DFT results

Task: estimate the MACE-MPA-0 (machine-learned potential) result for ordered MgTiIrIn0.5Al0.5 [P-4m2, No. 115] (ε_biax = -1% in the (001) plane).
Answer: volume per atom 16.0 Å³/atom

Q: What does DFT-HSE06 give for MgMnF6 [P312, No. 149]?
A: The maximum atom-resolved spin moment is 2.873 μB.

Q: What does DFT-HSE06 give for K2CaBr4 [I4/mmm, No. 139]?
A: The formation energy is -2.04 eV per atom.

Task: estimate the DFT-r2SCAN result for L12 Fe3Ga [Pm-3m, No. 221].
Answer: volume per atom 12.2 Å³/atom
Measurements on it find a volume of 12.67 Å³/atom (diffraction).

Q: What does rev-vdW-DF2 give for CaIrGaSn [Cmc21, No. 36] (pressurized to 2 GPa)?
A: The density of states N(E) averaged over approximately E_F ± 0.2 eV is 0.474 states/eV per atom.

Q: What does r2SCAN+D3(BJ) give for Zr3S2Se2Te2 [P-3m1] (P-3m1 order with 17% unlike pairs)?
A: The volume per atom is 26.3 Å³/atom.

Q: What does DFT-r2SCAN give for MnFe8Co2Ni [Pmm2] (on the lattice of MnFe8Pt2Ni)?
A: The density of states N(E) averaged over approximately E_F ± 0.4 eV is 0.848 states/eV per atom, the spin polarisation in the vicinity of the Fermi level is -64.92 % and the maximum atom-resolved spin moment is 3.409 μB.

Task: estimate the DFT-HSE06 result for WMo3S6Se2 [Imm2] (at 0.5 GPa).
Answer: calculated energy gap 1.16 eV

Task: estimate the DFT (LDA) result for SrB2PtO6 [R-3, No. 148] (ε_biax = -1.2% in the (0001) plane).
Answer: volume per atom 11.0 Å³/atom

Q: What does DFT (LDA) give for an atomically thin sheet of HfSnSSe3 (remark: doubtful)?
A: The vacuum work function is 6.23 eV.

Q: What does DFT-r2SCAN give for K2NaTa3O9 [P-3m1]?
A: The volume per atom is 12.6 Å³/atom.

Task: estimate the DFT-PBEsol result for Cd7STe6 [I-4m2, No. 119].
Answer: effective mass of electrons 0.06 m0

Q: What does DFT-PBEsol give for Ni3B2 [Immm, No. 71] (-1% axial strain in the [001] direction)?
A: The volume per atom is 8.3 Å³/atom.

Q: What does M06-2X give for RbCrTeO6 [P312, No. 149] (pressurized to 15 GPa)?
A: The calculated energy gap is 5.34 eV.

Task: estimate the DFT-PBEsol result for Fe2Co7Ni3 [Cm].
Answer: density of states N(E) averaged over approximately E_F ± 0.4 eV 1.064 states/eV per atom, spin polarisation in the vicinity of the Fermi level -49.86 % and maximum atom-resolved spin moment 2.544 μB

Q: What does DFT-r2SCAN give for Ba7Sb3N2 [I4/mmm]?
A: The density of states N(E) averaged over approximately E_F ± 0.4 eV is 0.602 states/eV per atom.

Task: estimate the MACE-MPA-0+D3(BJ) (machine-learned potential) result for Zn2Pb2GeO8 [C2/m, No. 12].
Answer: formation energy -1.30 eV per atom

Q: What does EAM (force field) give for NiPdTi2 [Pm] (remark: doubtful; without LO-TO splitting)?
A: The highest Γ-point phonon frequency is 280 cm^-1.

Task: estimate the N12 result for BaLuCuS2Te [Cmcm, No. 63] (remark: doubtful: it includes the strain energy of another functional's geometry).
Answer: formation energy -1.38 eV per atom

Task: estimate the DFT-PBEsol result for hexagonal ZrO (ε_biax = +1% in the (0001) plane).
Answer: calculated energy gap 0.00 eV

Task: estimate the vdW-DF2 result for LaH2I [R-3m].
Answer: shear modulus (VRH average) 15.98 GPa, Young's modulus (Voigt–Reuss–Hill average) 40.34 GPa, C11 84.71 GPa, C12 24.32 GPa and C13 7.71 GPa

Q: What does DFT-r2SCAN give for ordered Cd0.25Hg0.25Zn0.5Te [Cm, No. 8] (ε_biax = +1% in the (001) plane)?
A: The volume per atom is 32.2 Å³/atom.

Q: What does GLLB-SC give for Sr5N2Se2 [C2/m, No. 12]?
A: The calculated minimum direct band gap is 2.497 eV.

Q: What does DFT-r2SCAN give for MnCo3 [P-6m2] (remark: doubtful)?
A: The formation energy is 0.10 eV per atom.

Task: estimate the DFT-HSE06 result for Y2SnC [P63/mmc, No. 194] (-3.6% axial strain in the [11-20] direction).
Answer: density of states N(E) averaged over approximately E_F ± 0.2 eV 0.309 states/eV per atom, E_strain 13.86 meV/atom and tension-positive uniaxial stress -5.445 GPa

Task: estimate the DFT-r2SCAN result for Co6PtGe4 [P3m1, No. 156] (ε_biax = -3% in the (0001) plane).
Answer: net spin moment 0.63 Bohr magnetons per atom

Task: estimate the DFT-r2SCAN result for Fe3Co4Pd [Pm, No. 6] (ε_biax = +1.5% in the (001) plane).
Answer: density of states N(E) averaged over approximately E_F ± 0.2 eV 0.734 states/eV per atom, spin polarisation in the vicinity of the Fermi level -64.64 % and maximum atom-resolved spin moment 2.920 μB

Task: estimate the DFT (LDA) result for WPt5Pd2 [Fmmm, No. 69] (remark: doubtful: it includes the strain energy of another functional's geometry).
Answer: formation energy -0.20 eV per atom

Q: What does r2SCAN+rVV10 give for ReNi4 [I4/m]?
A: The formation energy is -0.03 eV per atom.

Task: estimate the LAK result for ordered LuTe0.5S0.5 [P63/mmc, No. 194] (remark: doubtful: it includes the strain energy of another functional's geometry).
Answer: formation energy -1.54 eV per atom

Q: What does mBEEF give for Mo2Co3Si4 [Imm2, No. 44] (ε_biax = +3.6% in the (001) plane)?
A: The density of states N(E) averaged over approximately E_F ± 0.2 eV is 0.696 states/eV per atom.

Q: What does DFT-HSE06 give for ordered Cd0.2Mg0.2Zn0.6O [P1, No. 1]?
A: The calculated energy gap is 2.44 eV.